DFT results

Measurements on unstrained LaAlO3 (amorphous) find a band gap of 5.6 eV. GW (G₀W₀@PBE) predicts that cubic LaAlO3 [Pm-3m] (+4.5% biaxial strain in the (111) plane, other dimensions held) has a calculated band gap of 4.36 eV.

PBE predicts that Hf2SeSH4 [P4/mmm] has a formation energy of -0.32 eV/atom.

PBE+D3(BJ) gives BiBr₃ [P3̄1m, No. 162] a hole mass (harmonic mean over directions) of 1.260 m_e.

GW (G₀W₀@LDA) gives CsRbClI [P4mm] (-3.6% biaxial strain in the (001) plane, other dimensions held) a calculated band gap of 6.39 eV.

Experiment gives MgF2 (P42/mnm) a highest zone-centre phonon of 515 cm⁻¹ (polarized Raman scattering at room temperature). PBE+D3 predicts that fluorite MgF2 [Fm-3m] (remark: without LO-TO splitting) has a highest zone-center phonon frequency of 394 cm-1.

PBE gives WMo₃Te₈ [Imm2, No. 44] (remark: doubtful: it includes the strain energy of another functional's geometry) a formation energy of -0.15 eV/atom.

r²SCAN gives Cd₂Hg₂S₃Se [P3m1, No. 156] (+2% biaxial strain in the (10-10) plane) a lowest optical phonon at the zone centre (negative if imaginary) of 21.71 cm⁻¹.

PBEsol predicts that Pd₂NiPtGe₄ [Pm, No. 6] has a density of states within about 0.2 eV of the Fermi level of 0.315 states/eV per atom.

PBE predicts that AgInSn [Cm, No. 8] (+1% biaxial strain in the (010) plane) has a density of states within about 0.2 eV of the Fermi level of 0.445 states/eV per atom and a mean in-plane stress, positive in tension of 0.521 GPa.

PBE+D3(BJ) gives an isolated sheet of CaCdCl₄ (on the lattice of CaZnCl4) an ionization energy of 8.01 eV.

GW (G₀W₀@PBE) predicts that In2GaAlP4 [R3m] (at 3 GPa) has a calculated smallest direct gap of 1.804 eV.

LDA predicts that an isolated sheet of NbSe₂ has a density of states within about 0.2 eV of the Fermi level of 0.862 states/eV per atom.

LDA gives vacancy-ordered double perovskite Cs₂SnCl₆ (+0.8% uniaxial strain along [001]) an energy relative to the unstrained cell of 0.105 meV/atom and a uniaxial stress, positive in tension of 0.151 GPa.

LAK gives CoNiIn [P3m1, No. 156] (+1% biaxial strain in the (0001) plane) a density of states within about 0.2 eV of the Fermi level of 0.502 states/eV per atom, a spin polarisation near the Fermi level of -36.36 % and a largest spin moment on one atom of 1.634 μB.

PBE predicts that SrPbZrTiO6 [Pmm2] (+3% uniaxial strain along [001]) has a longest distance from Zr to its first shell of neighbours of 2.422 Å and a mean transverse strain of -0.685 %.

r²SCAN predicts that NiCu₂Al [F4̄3m, No. 216] has a lowest optical phonon at the zone centre (negative if imaginary) of 177.5 cm⁻¹.